{"compound": "θ-aluminum trifluoride", "method": "DFT-HSE06", "calculated lowest direct bandgap [eV]": 10.03, "calculated band gap in the presence of spin-orbit coupling [eV]": 10.03, "measured": "AlF3 (R-3c): band gap 11.0 eV (approximate value)"}
{"compound": "Sr4Nb3O10(PO4)", "space_group": "P1", "method": "DFT-r2SCAN", "energy above the ground-state hull [meV/atom]": 63, "atomization energy per atom [eV atom⁻¹]": 6.28, "ρ_calc [g/cm³]": 4.88}
{"compound": "ferberite (iron(II) tungstate)", "space_group": "P2/c", "method": "r2SCAN+U", "largest magnetic moment from the spin density integrated over an atomic sphere [Bohr magnetons]": 3.45, "measured": "ordered moment 4.75 μB (for Fe, at 30 K, by neutron diffraction, on a powder)"}
{"compound": "ZnGaCl4", "space_group": "P-1", "method": "DFT-HSE06", "calculated lowest direct bandgap [eV]": 4.38, "calculated band gap in the presence of spin-orbit coupling [eV]": 4.24}
{"compound": "La2TiVO6", "space_group": "P21/c", "method": "r2SCAN+U", "average vanadium spin moment with its induced spin polarisation included [Bohr magnetons]": 3}
{"compound": "Zr5Zn3", "space_group": "P4/mmm", "method": "DFT-r2SCAN", "R at λ = 450 nm [%]": 55, "R at λ = 550 nm [%]": 56, "R at λ = 633 nm [%]": 56, "R at λ = 650 nm [%]": 55}
{"compound": "BaCuAs", "space_group": "I41md", "method": "r2SCAN + spin-orbit coupling", "valence-band spin splitting Δ_v [meV]": 1, "spin-orbit-induced spin splitting in the conduction band [meV]": 0.00, "coefficient α of the linear-in-k spin splitting in the conduction band [eV Å]": 0.16}
{"compound": "Pd8AgTe2", "space_group": "C2/m", "method": "DFT-r2SCAN", "Te 5p orbital occupancy per atom": 3.9, "occupied Te 5p band center relative to the Fermi level [eV]": -4.95}
{"compound": "W3MoTe4Se4", "space_group": "P-6m2", "method": "r2SCAN+rVV10", "electric field gradient V_zz at Mo [×10²¹ V/m²]": -8.58, "asymmetry parameter η of the Mo EFG tensor": 0.00, "size of the Mo NMR quadrupolar coupling C_Q [MHz]": 4.56, "position of the highest-frequency peak in the molybdenum NQR spectrum [MHz]": 1.37}
{"compound": "LaPt4Si12", "space_group": "Im-3", "method": "DFT-r2SCAN", "shear modulus [GPa]": 17.5, "E-modulus [GPa]": 50.6, "Poisson's ratio": 0.44, "ρ_calc [g/cm³]": 7.10, "incompressibility K [GPa]": 142, "universal anisotropy index A^U": 2.5}
{"compound": "ZnAlCr4S8", "space_group": "F-43m", "method": "DFT-r2SCAN", "μ_0M_s [T]": 0.59, "electron spin polarisation at ε_F [%]": 77}
{"compound": "ScTiCu", "space_group": "P4/nmm", "method": "DFT-r2SCAN", "size of the Ti NMR quadrupolar coupling C_Q [MHz]": 14.9, "position of the highest-frequency peak in the titanium NQR spectrum [MHz]": 3.19, "electric field gradient V_zz at Cu [×10²¹ V/m²]": -3.16, "asymmetry parameter η of the Cu EFG tensor": 0.00, "size of the Cu NMR quadrupolar coupling C_Q [MHz]": 16.8, "position of the highest-frequency peak in the copper NQR spectrum [MHz]": 8.40}